Pb2HfTiO6 in Imm2, at 8 GPa
functional: DFT (r2SCAN)
mean atomic volume: 13 Å^3/atom

intermetallic PtAg2Cu3 in P2/m, no. 10
functional: r2SCAN+rVV10
mean density of states in a window of roughly ±0.2 eV centred on EF: 0.299 states/eV per atom

Mg2Sc6O in Fm-3m
functional: WC
mean density of states in a window of roughly ±0.2 eV centred on EF: 1.095 states/eV per atom

Lu2BiAsO8 in C2, no. 5, (001) plane strained biaxially by -2.4%
functional: PET-OMat-S (machine-learned potential)
mean atomic volume: 12 Å^3/atom

magnesium molybdate (MgMoO4) in P2_1/c, no. 14
functional: HISS
mean atomic volume: 26 Å^3/atom
experiment: MgMoO4 (C2/m): volume = 13.23 Å³/atom (293 K, diffraction)

LN-type zinc tin trioxide, (11-20) plane strained biaxially by +2%
functional: DFT (r2SCAN)
mean atomic volume: 11 Å^3/atom

gallium aluminum nitride (Ga2Al3N5) in R3m, no. 160
functional: DFT (r2SCAN)
remark: doubtful
c-axis lattice thermal conductivity at 300 K: 58.45 W m-1 K-1

scandium aluminum nitride (Sc4AlN5) in Immm, no. 71
functional: DFT (r2SCAN)
E_f: -2.0 eV per atom

In2BSb3 in P3m1
functional: hybrid DFT (HSE06)
mean atomic volume: 29 Å^3/atom

BaCa2I6 in R-3m, on the lattice of BaPb2I6
functional: rVV10
lowest zone-centre optic mode frequency (negative when imaginary): 15.14 cm⁻¹

tantalum titanium nitride (TaTi2N3) in P6_3mc, no. 186
functional: vdW-DF-cx
mean density of states in a window of roughly ±0.4 eV centred on EF: 0.550 states/eV per atom

intermetallic Au4Al3 in I4/mmm, no. 139
functional: optB88-vdW
mean atomic volume: 17 Å^3/atom

intermetallic TaW4Mo in P-3m1, no. 164
functional: DFT (r2SCAN)
remark: doubtful
in-plane Drude plasma frequency: 6.960 eV

TlHF2 in R-3m, +0.5% uniaxial strain along [0001]
functional: DFT (r2SCAN)
cell parameter a: 4.269 Å
cell parameter along the c axis: 14.76 Å
density ρ: 5.204 g/cm³
average nearest-neighbor distance: 1.552 Å
shortest bond length from Tl to its first coordination sphere: 2.797 Å
distance from thallium to the furthest atom in its first coordination sphere: 2.797 Å

zirconium tantalum vanadium nitride (Zr2TaVN4) in P3m1, no. 156
functional: vdW-DF
remark: doubtful: it includes the strain energy of another functional's geometry
E_f: -1.5 eV per atom

intermetallic Mg2CdAu3Zn2 in Immm, no. 71
functional: r2SCAN+rVV10
calculated band-gap energy: 0.0 eV

Th2P2Se in P-3m1, no. 164
functional: hybrid DFT (HSE06)
calculated lowest direct bandgap: 0.953 eV

lead cadmium tin selenide (PbCdSn2Se4) in P2/m, no. 10, (001) plane strained biaxially by +0.8%
functional: BEEF-vdW
strain energy per atom: 0.695 meV per atom
average in-plane stress (σxx + σyy)/2 (tensile > 0): 0.532 GPa

potassium copper oxide (KCu3O2) in P2, no. 3
functional: N12
remark: doubtful
directionally averaged hole effective mass (harmonic mean): 2.374 mₑ

RaAs2O6 in P-31m, no. 162
functional: DFT (PBEsol)
mean atomic volume: 14 Å^3/atom

GaAl6P4As3 in R3m, +2% biaxial strain in the (11-20) plane, other dimensions held
functional: hybrid DFT (HSE06)
calculated band-gap energy: 2.0 eV

intermetallic CaYAg2Ga4 in Amm2, no. 38
functional: DFT (PBEsol)
mean density of states in a window of roughly ±0.2 eV centred on EF: 0.307 states/eV per atom
Voigt–Reuss–Hill shear modulus: 47.83 GPa
Young's modulus E in the Hill approximation: 119.1 GPa
Poisson's ratio (Voigt–Reuss–Hill average): 0.244
longitudinal wave speed cL in a polycrystal: 4.561 km s⁻¹
polycrystalline transverse sound velocity: 2.652 km s⁻¹

aluminum indium nitride (Al3InN4) in P-43m, no. 215
functional: RPA@r2SCAN
E_f: -1.1 eV per atom

Ba2ZrSnO6 in Fm-3m
functional: DFT (PBEsol)
mean atomic volume: 14 Å^3/atom